[G0W0 from r2SCAN] zinc-blende MgSe, start: r²SCAN: lowest direct r2SCAN+G0W0 bandgap = 4.64 eV, minimum direct gap minus fundamental gap from G0W0 on top of r2SCAN = 0.00 eV; vs measured: band gap = 4.05 eV (zinc blende, 300 K)
[G0W0 from r2SCAN] InAsF₆ (R3̄, #148), start: r²SCAN: lowest direct r2SCAN+G0W0 bandgap = 7.39 eV, minimum direct gap minus fundamental gap from G0W0 on top of r2SCAN = 0.15 eV
[G0W0 from r2SCAN] HfSiO₄ (I4₁/amd, #141), start: r²SCAN: lowest direct r2SCAN+G0W0 bandgap = 8.62 eV, minimum direct gap minus fundamental gap from G0W0 on top of r2SCAN = 0.37 eV
[G0W0 from r2SCAN] Ca₃MoO₆ (R3̄, #148), start: r²SCAN: lowest direct r2SCAN+G0W0 bandgap = 4.58 eV, minimum direct gap minus fundamental gap from G0W0 on top of r2SCAN = 0.00 eV
[G0W0 from r2SCAN] MgGeP₂ (I4̄2d, #122), start: r²SCAN: lowest direct r2SCAN+G0W0 bandgap = 2.31 eV, minimum direct gap minus fundamental gap from G0W0 on top of r2SCAN = 0.00 eV; vs measured: MgGeP2 (sphalerite, F-43m): band gap = 2.0 eV
[G0W0 from r2SCAN] chalcopyrite BeSnAs₂, start: r²SCAN: lowest direct r2SCAN+G0W0 bandgap = 1.72 eV, minimum direct gap minus fundamental gap from G0W0 on top of r2SCAN = 0.21 eV
[G0W0 from r2SCAN] Ca₆HfO₈ (Fm3̄m, #225), start: r²SCAN: lowest direct r2SCAN+G0W0 bandgap = 6.99 eV, minimum direct gap minus fundamental gap from G0W0 on top of r2SCAN = 0.00 eV
[G0W0 from r2SCAN] CsSnSbTe3 (P21/m), start: r²SCAN: lowest direct r2SCAN+G0W0 bandgap = 1.37 eV, minimum direct gap minus fundamental gap from G0W0 on top of r2SCAN = 0.04 eV
[G0W0 from r2SCAN] In₂(CN₂)₃ (R3̄c, #167), start: r²SCAN: lowest direct r2SCAN+G0W0 bandgap = 4.26 eV, minimum direct gap minus fundamental gap from G0W0 on top of r2SCAN = 0.00 eV
[G0W0 from r2SCAN] SiSeS (P2₁/c, #14), start: r²SCAN: lowest direct r2SCAN+G0W0 bandgap = 4.50 eV, minimum direct gap minus fundamental gap from G0W0 on top of r2SCAN = 0.04 eV
[G0W0 from r2SCAN] ordered inverse spinel Mg₂TiO₄, start: r²SCAN: lowest direct r2SCAN+G0W0 bandgap = 6.15 eV, minimum direct gap minus fundamental gap from G0W0 on top of r2SCAN = 0.00 eV
[G0W0 from r2SCAN] wurtzite-derived BeSiN₂, start: r²SCAN: lowest direct r2SCAN+G0W0 bandgap = 7.59 eV, minimum direct gap minus fundamental gap from G0W0 on top of r2SCAN = 0.17 eV
[G0W0 from r2SCAN] rhombohedral perovskite LaAlO₃, start: r²SCAN: lowest direct r2SCAN+G0W0 bandgap = 6.16 eV, minimum direct gap minus fundamental gap from G0W0 on top of r2SCAN = 0.11 eV; vs measured: band gap = 5.6 eV (perovskite)
[G0W0 from r2SCAN] Rb₂GeSe₃ (C2/m, #12), start: r²SCAN: lowest direct r2SCAN+G0W0 bandgap = 3.47 eV, minimum direct gap minus fundamental gap from G0W0 on top of r2SCAN = 0.11 eV
[G0W0 from r2SCAN] Bi₂GeSe₄ (R3m, #160), start: r²SCAN: lowest direct r2SCAN+G0W0 bandgap = 0.47 eV, minimum direct gap minus fundamental gap from G0W0 on top of r2SCAN = 0.03 eV
[G0W0 from r2SCAN] MgMoN2 (P63/mmc), start: r²SCAN: lowest direct r2SCAN+G0W0 bandgap = 2.24 eV, minimum direct gap minus fundamental gap from G0W0 on top of r2SCAN = 0.95 eV
[G0W0 from r2SCAN] Ag2HgSiTe4 (I-42m), start: r²SCAN: lowest direct r2SCAN+G0W0 bandgap = 0.79 eV, minimum direct gap minus fundamental gap from G0W0 on top of r2SCAN = 0.00 eV
[G0W0 from r2SCAN] Cd₂GeS₄ (I4̄2m, #121), start: r²SCAN: lowest direct r2SCAN+G0W0 bandgap = 3.51 eV, minimum direct gap minus fundamental gap from G0W0 on top of r2SCAN = 0.11 eV
[G0W0 from r2SCAN] Sc₂TiO₅ (Cmc2₁, #36): lowest direct r2SCAN+G0W0 bandgap = 5.57 eV, minimum direct gap minus fundamental gap from G0W0 on top of r2SCAN = 0.04 eV
[G0W0 from r2SCAN] brownmillerite Ba₂In₂O₅, start: r²SCAN: lowest direct r2SCAN+G0W0 bandgap = 2.57 eV, minimum direct gap minus fundamental gap from G0W0 on top of r2SCAN = 0.00 eV; vs measured: optical gap = 2.94 eV (at an unstated temperature, by diffuse reflectance spectroscopy, on a polycrystal)
[G0W0 from r2SCAN] Ca2SiB2O7 (P-421m), start: r²SCAN: lowest direct r2SCAN+G0W0 bandgap = 9.24 eV, minimum direct gap minus fundamental gap from G0W0 on top of r2SCAN = 0.16 eV
[G0W0 from r2SCAN] double perovskite La₂MgTiO₆, start: r²SCAN: lowest direct r2SCAN+G0W0 bandgap = 5.63 eV, minimum direct gap minus fundamental gap from G0W0 on top of r2SCAN = 0.00 eV
[G0W0 from r2SCAN] CaTa₂O₆ (Pnma, #62), start: r²SCAN: lowest direct r2SCAN+G0W0 bandgap = 5.58 eV, minimum direct gap minus fundamental gap from G0W0 on top of r2SCAN = 0.00 eV
[G0W0 from r2SCAN] Sb4Te3Se3 (Cm), start: r²SCAN: lowest direct r2SCAN+G0W0 bandgap = 0.10 eV, minimum direct gap minus fundamental gap from G0W0 on top of r2SCAN = 0.00 eV
[G0W0 from r2SCAN] spinel ZnGa2O4 (Fd-3m), start: r²SCAN: lowest direct r2SCAN+G0W0 bandgap = 5.23 eV, minimum direct gap minus fundamental gap from G0W0 on top of r2SCAN = 0.25 eV
[G0W0 from r2SCAN] 2H-SiC, start: r²SCAN: lowest direct r2SCAN+G0W0 bandgap = 5.40 eV, minimum direct gap minus fundamental gap from G0W0 on top of r2SCAN = 1.89 eV; vs measured: SiC (3C, F-43m): smallest direct gap = 6.0 eV (298 K)
[G0W0 from r2SCAN] rock-salt BaO (Fm3̄m, #225), start: r²SCAN: lowest direct r2SCAN+G0W0 bandgap = 3.85 eV, minimum direct gap minus fundamental gap from G0W0 on top of r2SCAN = 0.00 eV; vs measured: smallest direct gap = 3.98 eV (NaCl type, single crystal, 2 K, direct gap at X point)
[G0W0 from r2SCAN] brownmillerite Sr₂In₂O₅, start: r²SCAN: lowest direct r2SCAN+G0W0 bandgap = 2.91 eV, minimum direct gap minus fundamental gap from G0W0 on top of r2SCAN = 0.00 eV
[G0W0 from r2SCAN] Mg3ZnSe4 (P-43m), start: r²SCAN: lowest direct r2SCAN+G0W0 bandgap = 4.00 eV, minimum direct gap minus fundamental gap from G0W0 on top of r2SCAN = 0.00 eV
[G0W0 from r2SCAN] CaP₃ (C2/m, #12), start: r²SCAN: lowest direct r2SCAN+G0W0 bandgap = 0.97 eV, minimum direct gap minus fundamental gap from G0W0 on top of r2SCAN = 0.11 eV
[G0W0 from r2SCAN] CaSnTeO6 (P312), start: r²SCAN: lowest direct r2SCAN+G0W0 bandgap = 5.70 eV, minimum direct gap minus fundamental gap from G0W0 on top of r2SCAN = 0.29 eV
[G0W0 from r2SCAN] ordered Mg₀.₂₅Zn₀.₇₅Te (I4̄2m, #121), start: r²SCAN: lowest direct r2SCAN+G0W0 bandgap = 2.84 eV, minimum direct gap minus fundamental gap from G0W0 on top of r2SCAN = 0.00 eV; vs measured: Mg0.25Zn0.75Te (alloy, F-43m): band gap = 2.4 eV (UV-vis-NIR transmittance)